Computed values

| crystal | symmetry | system | functional | remark | highest zone-center phonon [cm⁻¹] | measured |
|---|---|---|---|---|---|---|
| orthorhombic K$_3$AlP$_2$ | Ibam | +2.4% biaxial strain in the (001) plane | r²SCAN+D4 | without LO-TO splitting | 369 | - |
| In4NP2As | R3m | at 6 GPa | r2SCAN meta-GGA | without LO-TO splitting | 533 | - |
| rhombohedral MgAlPSe | R3m | - | PET-OMat-S (machine-learned potential) | without LO-TO splitting | 395 | - |
| tetragonal Mg$_2$AgGaTe$_4$ | I-42m | +4.5% uniaxial strain along [001] | PET-OMAD-S (machine-learned potential) | without LO-TO splitting | 259 | - |
| monoclinic PbCdSn$_2$Se$_4$ | P2/m | +1.6% biaxial strain in the (001) plane, other dimensions held | DFT (PBEsol) | without LO-TO splitting | 146 | - |
| w-InN | - | -2.4% uniaxial strain along [11-20], other dimensions held | GFN1-xTB (tight binding) | without LO-TO splitting | 443 | InN (F-43m): highest zone-centre phonon 457 cm⁻¹ (film, Raman scattering) |
| trigonal ordered PbGe$_{0.5}$Sn$_{0.5}$ | P3m1 | -2.4% biaxial strain in the (0001) plane, other dimensions held | DFT (PBEsol) | without LO-TO splitting | 188 | - |
| WTiS3Te | P3m1 | - | rVV10 | without LO-TO splitting | 366 | - |
| trigonal SrMg$_2$SbBi | P3m1 | - | DFT (PBEsol) | without LO-TO splitting | 233 | - |
| cubic GaTaO$_4$ | F-43m | - | DFT (PBEsol) | without LO-TO splitting | 1039 | - |
| hexagonal SrPt$_2$Cd$_3$ | P6/mmm | - | SevenNet-l3i5 (machine-learned potential) | without LO-TO splitting | 183 | - |
| tetragonal SrMgAgSn$_2$ | I-4m2 | +1.5% uniaxial strain along [001] | HSE03 | without LO-TO splitting | 228 | - |
| cubic TaOs$_2$In | Fm-3m | - | HSE12s | without LO-TO splitting | 204 | - |
| hexagonal ordered NaZnGe$_{0.5}$Sn$_{0.5}$ | P-6m2 | - | DFT (PBEsol) | without LO-TO splitting | 200 | - |
| KNa2LaI6 | R3 | +1.5% biaxial strain in the (0001) plane | DFT (PBEsol) | without LO-TO splitting | 147 | - |
| monoclinic In$_6$S$_2$Se$_2$Te$_5$ | C2/m | on the lattice of Sb6S2Se2Te5 | r²SCAN+D3(BJ) | without LO-TO splitting | 271 | - |
| tetragonal Ba$_2$HgTe$_2$F$_2$ | P-4m2 | - | HSE06 hybrid DFT | without LO-TO splitting | 241 | - |
| tetragonal MnSnN$_2$ | I-42d | - | PET-OMat-S (machine-learned potential) | not the ground state; without LO-TO splitting | 579 | - |
| tetragonal LiYTe$_2$ | I4$_1$/amd | - | HSE06 hybrid DFT | without LO-TO splitting | 164 | - |
| InGaZnO4 | R3m | -1.5% uniaxial strain along [1-100] | r2SCAN meta-GGA | without LO-TO splitting | 649 | - |
| MnCoNi10 | C2/m | - | DFT (PBEsol) | without LO-TO splitting | 310 | - |
| tetragonal Hf$_4$WCr | P4/mmm | - | r2SCAN meta-GGA | without LO-TO splitting | 169 | - |
| cubic perovskite SrFeO$_3$ | - | - | HSE12 | without LO-TO splitting | 548 | highest zone-centre phonon 559 cm⁻¹ (cubic perovskite, 300 K, far-infrared ellipsometry) |
| monoclinic MgBe$_2$S$_3$ | Cc | - | r2SCAN meta-GGA | without LO-TO splitting | 556 | - |
| LaFe2Si2 | I4/mmm | - | HISS | without LO-TO splitting | 456 | - |
| rhombohedral Ca$_2$NiPt$_3$ | R-3m | - | DFT (PBEsol) | without LO-TO splitting | 254 | - |
| tetragonal Hf$_2$ZrRh | P4/mmm | +0.8% uniaxial strain along [110] | r2SCAN meta-GGA | without LO-TO splitting | 185 | - |
| tetragonal Na$_2$NiSnTe$_4$ | I-4 | - | MACE-MPA-0 (machine-learned potential) | without LO-TO splitting | 218 | - |
| orthorhombic CoSi | Immm | +1.12% shear strain between [010] and [001] | DFT (PBEsol) | without LO-TO splitting | 521 | unstrained CoSi (B20 cubic, P213): highest zone-centre phonon 423.4 cm⁻¹ (single crystal, 40 K, inelastic neutron scattering) |
| tetragonal LiGaTe$_2$ | I4/mcm | - | BEEF-vdW | without LO-TO splitting | 320 | LiGaTe2 (I-42d): highest zone-centre phonon 340 cm⁻¹ (Raman and infrared spectra) |
| tetragonal Ir$_5$Al$_4$Ge | P4/mmm | - | MACE-MPA-0 (machine-learned potential) | without LO-TO splitting | 394 | - |
| monoclinic Cs$_2$TeBr$_3$Cl$_3$ | Cm | - | HSE06 hybrid DFT | without LO-TO splitting | 262 | - |